Benchmark for GdH9C6O9 (P21)

Volume
- calculated, r2SCAN: 9.8 Å³/atom
- calculated, r2SCAN+rVV10: 9.41 Å³/atom
- lab: 9.77 Å³/atom (150 K, diffraction)